Computed values

Crystal	Space group	System	Method	Remark	Result	experiment
BaSiF6	R-3m	-	derived from diffusion Monte Carlo on cohesion (with LDA's fixed nodes) and from the RPA on formation and cohesion (on r2SCAN's orbitals)	-	RPA underestimation of the cohesive energy 0.31 eV/atom	-
monoclinic Ca3Hf2Ge	Pm, #6	-	r2SCAN meta-GGA	the magnetic order is undecided	magnetization M 0.00 μ_B/atom	-
orthorhombic Nb4As3	Cmcm, #63	-	r2SCAN meta-GGA	-	ΔEf -0.70 eV/atom	-
rhombohedral Cu2MoO4(3-1-21) slab	R-3, #148	-	r2SCAN+U+rVV10	-	surface formation energy 0.55 J/m²	-
hexagonal Zr5B4	P-6m2, #187	-	r2SCAN meta-GGA	-	magnetization M 0.00 μ_B/atom	-
monoclinic BiCu(CO3)2	P21/c, #14	-	r2SCAN+rVV10	-	calculated band gap 1.71 eV	-
monoclinic CrSi3	C2/m, #12	-	r2SCAN meta-GGA	-	magnetization M 0.00 μ_B/atom	-
rhombohedral SrY3Cu4O8	R-3m, #166	-	r2SCAN meta-GGA	-	mass per unit volume 4.79 g cm⁻³; energy relative to competing phases 67 meV/atom; crystal binding energy relative to isolated atoms 5.66 eV/atom; N(EF) 0.76 per eV per atom	-
W4MnSi2	C2/m	-	r2SCAN meta-GGA	-	ΔEf 0.02 eV/atom	-
cubic ZrOS	-	-	r2SCAN meta-GGA	-	volume per atom 15.6 Å³ per atom	volume = 15.40 Å³/atom (diffraction)
triclinic HfSbPS6	P-1, #2	-	r2SCAN+rVV10	-	volume per atom 23.7 Å³ per atom	-
orthorhombic Fe3IrCd	Pmma, #51	-	r2SCAN meta-GGA	-	max. atomic moment 3.09 μB; magnitude of the spin polarisation P at the Fermi energy 17 %	-
ScGe	Cmcm	compare: elements	DFT (PBEsol)	-	PBEsol equilibrium volume 18.57 Å³ per atom; energy of formation ΔEf (GGA-PBEsol) -0.910 eV/atom	-
orthorhombic AlB	Cmcm, #63	-	r2SCAN meta-GGA	-	mass per unit volume 3.17 g cm⁻³; energy relative to competing phases 189 meV/atom; crystal binding energy relative to isolated atoms 4.75 eV/atom; N(EF) 0.28 per eV per atom	-
tetragonal Fe6CoPt2	I4/mmm, #139	u: 6.2, double counting: fixed, bands: r2scan, kelvin: 600	r2SCAN+DMFT at 600 K with U = 6.2 eV and a fixed double counting, paramagnetic	-	DMFT gap in the paramagnetic phase 0.0 eV; DMFT long-time local moment along one axis in the paramagnetic state, maximum over sites 2.27 μB; largest instantaneous local magnetic moment along one axis from DMFT 2.62 μB	-
hcp Ir	P63/mmc	no spin	r2SCAN meta-GGA	-	volume per atom 14.3 Å³ per atom	Ir (Fm-3m): volume = 14.15 Å³/atom (diffraction)